Compound	Symmetry	Case	Theory	Remark	Result	experiment
(0001)-oriented hcp Ni surface	P63/mmc, No. 194	slab thickness = 11.9 Å	DFT-LDA	-	near-Fermi-level density of states (DOS, window half-width ≈ 0.2 eV) 1.973 states/eV per atom; near-E_F spin polarization -81.31 %; highest spin magnetic moment among all atomic sites 0.628 μB	-
MgZn4S3Se2	R3m, No. 160	-	PET-OMat-S+D3(BJ) (machine-learned potential)	-	formation energy per atom -0.90 eV/atom	-
TiAl3-type VPd3	-	-	GGA-PBEsol	-	V/N 14.1 Å³ per atom	volume 14.34 Å³/atom (diffraction)
L10 AgPd	P4/mmm	-	GGA-PBE	-	compression modulus 126 GPa	-
CoTi	-	(110) film, about 12 Å thick, with Pt for the outermost Ti	GGA-PBEsol	-	near-Fermi-level density of states (DOS, window half-width ≈ 0.2 eV) 0.875 states/eV per atom; near-E_F spin polarization -45.28 %; highest spin magnetic moment among all atomic sites 1.290 μB	-
CSi3	R3m, No. 160	-	PBE+D3(BJ)	doubtful	near-Fermi-level density of states (DOS, window half-width ≈ 0.4 eV) 0.202 states/eV per atom	-
(1 1 1)-oriented Cu2O surface	Pn-3m, No. 224	slab thickness = 10.0 Å	vdW-DF-cx	-	ionization energy 5.01 eV	ionisation energy 5.78 eV ((111) face, 90 K, 6 eV laser photoemission)
(1 1 1)-oriented L12 Ni3Fe surface	Pm-3m, No. 221	slab thickness = 4.1 Å	DFT-LDA	doubtful: it includes the strain energy of another functional's geometry	surface formation energy 2.53 J m-2	-
(1 1 1)-oriented cubic Ag2O surface	Pn-3m, No. 224	slab thickness = 5.4 Å	BLYP	-	calculated electronic band gap 0.78 eV	bulk Ag2O (Pn-3m): band gap 1.2 eV (300 K)
HfRe2	P63/mmc, No. 194	-	PET-MAD-S 1.6 (machine-learned potential)	-	V/N 17.0 Å³ per atom	-
3R-MoSSe	R3m, No. 160	freestanding sheet, 4-layer slab	SCAN	-	calculated electronic band gap 0.00 eV	MoSSe (P3m1): band gap 1.96 eV (film, 1 layer, 13 K, scanning tunnelling spectroscopy)
CaMg2Bi2	P-3m1	(11-20) surface, 7.1 Å film	HSE06@PBE	-	EA 3.56 eV	-
ilmenite-type MgSnO3	R-3	-	RPBE	doubtful: it includes the strain energy of another functional's geometry	formation energy per atom -1.89 eV/atom	-
CuPt-ordered GaP0.5As0.5	R3m, No. 160	neutral interstitial gallium, relative to the pure elements, supercell of 28 atoms	GGA-PBE	doubtful	formation energy E_f 2.97 eV	-
Re3Ni	-	(0001) film, about 9 Å thick, with Pt for the outermost Ni	GGA-PBE	-	WF 5.38 eV	-
TaW2Si6	Fmmm, No. 69	-	LAK	-	near-Fermi-level density of states (DOS, window half-width ≈ 0.4 eV) 0.227 states/eV per atom	-
CdSbS2Cl	Pnma	(001) surface, 19.2 Å film	MS2	-	ionization energy 5.58 eV	-
PtPdSi2	Pmn21	(100) surface, 3.5 Å film	GGA-PBE	-	near-Fermi-level density of states (DOS, window half-width ≈ 0.2 eV) 0.627 states/eV per atom	-
ordered Sn0.125Si0.375Ge0.5	Pm, No. 6	neutral germanium monovacancy (next to 3 Ge and 1 Si), periodic cell with 32 atoms	GGA-PBE	-	mean radial displacement of the defect's first coordination shell (positive outward) -0.587 angstrom; largest displacement of a host atom 2.111 angstrom	-
(11-20)-oriented ordered Zr0.5Ti0.5N surface	R-3m, No. 166	slab thickness = 4.7 Å	GGA-PBEsol	doubtful	near-Fermi-level density of states (DOS, window half-width ≈ 0.2 eV) 0.526 states/eV per atom	-
KRb3Ni2O4	Amm2, No. 38	-	GGA-PBE	-	Voigt–Reuss–Hill shear modulus 12.01 GPa; Hill Young's modulus E_H 30.99 GPa; highest zone-center phonon frequency of the computed cell 810.3 cm^-1; highest spin magnetic moment among all atomic sites 1.181 μB; formation energy referenced to the I4/mmm phases of Rb2NiO2 and K2NiO2 5.117 meV per atom; Poisson's ratio (Voigt–Reuss–Hill average) 0.290	-
CsK	Pm-3m	-	GGA-PBEsol	-	V/N 88.2 Å³ per atom	-
Nb6BiSb	Pm-3, No. 200	substitutional tin on the antimony site, 1 out of 4	GGA-PBE	doubtful: it includes the strain energy of another functional's geometry	ΔE_sub 0.38 eV	-
rock salt ZrP	-	neutral phosphorus monovacancy, phosphorus-rich, 32 atoms/cell	MACE-MPA-0 (machine-learned potential)	-	formation energy E_f 2.57 eV	-